We ran r²SCAN on elpasolite Rb2KCuF6 and found that its E_f is -2.58 eV atom⁻¹.

We ran GGA-PBE on monoclinic Gd2MgSiO6 [No. 14] and found that its E_f is -3.09 eV atom⁻¹.

We ran r²SCAN+rVV10 on hexagonal Cr2CCl2 [No. 194] (remark: the magnetic order is undecided) and found that its total magnetic moment per atom is 0.00 μB per atom.

When Cs5CuSb2 [R-3m] is calculated with r²SCAN, the E_f is -0.49 eV atom⁻¹.

We ran r²SCAN on Cs2AgGdBr6 [Fm-3m] (element: Br) and found that its main component Vzz of the bromine EFG tensor is 12.97 10²¹ V/m², its Br quadrupolar asymmetry parameter ηQ is 0.00, its quadrupole coupling constant (QCC) of bromine-79 is 96.80 MHz and its ⁷⁹Br NQR frequency is 48.4 MHz.

When rhombohedral CuCoF6 [No. 148] is calculated with r²SCAN, the total magnetic moment per atom is 0.25 μB per atom.

We ran r²SCAN+rVV10 on Sb2C4O3 [P-3] and found that its mass per unit volume is 3.83 g/cm^3, its energy above the convex hull of competing phases is 106 meV/atom, its crystal binding energy relative to isolated atoms is 5.70 eV atom⁻¹ and its D(EF) is 0.00 per eV per atom.

When cubic LiCuRe2O8 [No. 216] is calculated with r²SCAN, the E_f is -1.67 eV atom⁻¹.

When tetragonal CaCO3 [No. 76] is calculated with r²SCAN, the E_f is -2.37 eV atom⁻¹. As measured, CaCO3 (calcite, R-3c) has a formation enthalpy of -1206.9 kJ/mol (298 K).

When orthorhombic CaSi2CN2 [No. 36] is calculated with r²SCAN, the E_f is -0.96 eV atom⁻¹.

When hexagonal LiBaF3 [No. 194] is calculated with r²SCAN, the total magnetic moment per atom is 0.00 μB per atom.

When cubic CsBaMoF6 [No. 216] is calculated with r²SCAN+U, the largest local moment is 1.76 Bohr magnetons, the saturation magnetization is 0.18 T and the energy gain of the FM state over the most stable alternative spin configuration is 0.0 meV per magnetic atom.

We ran r²SCAN on hexagonal Ar4CsKTe [No. 187] and found that its average volume per atom is 40.7 Å³/atom.

We ran HSE on Ca2MgC6 [Cmce] and found that its calculated Eg is 2.80 eV.

We ran GGA-PBEsol on monoclinic Sb2O5 [No. 9] and found that its E_f is -1.18 eV atom⁻¹. Measurements on Sb2O5 (C2/c) find a formation enthalpy of -971.9 kJ/mol (298 K, Barin thermochemical tables).

We ran r²SCAN+rVV10 on cubic Rb2FeIO6 [No. 225] and found that its mass per unit volume is 5.94 g/cm^3, its energy above the convex hull of competing phases is 131 meV/atom and its crystal binding energy relative to isolated atoms is 3.69 eV atom⁻¹.

When BiGaO3 [Cm] is calculated with HSE, the calculated lowest direct bandgap is 3.92 eV.

When tetragonal KLaMg2Pb2 [No. 129] is calculated with r²SCAN, the average volume per atom is 31.6 Å³/atom.

We ran r²SCAN on tetragonal IrZnGe [No. 129] and found that its average volume per atom is 15.9 Å³/atom.

When tetragonal Sr2MnO2Cl2 [No. 139] is calculated with r²SCAN, the largest local moment is 3.97 Bohr magnetons, the saturation magnetization is 0.00 T and the energy gain of the FM state over the most stable alternative spin configuration is -84 meV per magnetic atom.

We ran r²SCAN on rhombohedral MnCoSb [No. 166] and found that its largest local moment is 3.90 Bohr magnetons, its saturation magnetization is 1.00 T, its magnitude of the spin polarization at the Fermi level is 11 % and its energy gain of the FM state over the most stable alternative spin configuration is 59.4 meV per magnetic atom. As measured, MnCoSb (Fm-3m) has a saturation moment per atom of 1.333 μB (magnetization).

We ran r²SCAN on tetragonal TlCuMnS2 [No. 119] and found that its calculated Eg is 1.37 eV.

When tetragonal Li2Y2Ag [No. 129] is calculated with GGA-PBE, the mass per unit volume is 4.18 g/cm^3, the energy above the convex hull of competing phases is 28 meV/atom, the crystal binding energy relative to isolated atoms is 2.93 eV atom⁻¹ and the D(EF) is 0.92 per eV per atom.

When Gd2Ta11Os7 [P2/m] is calculated with r²SCAN, the total magnetic moment per atom is 0.70 μB per atom.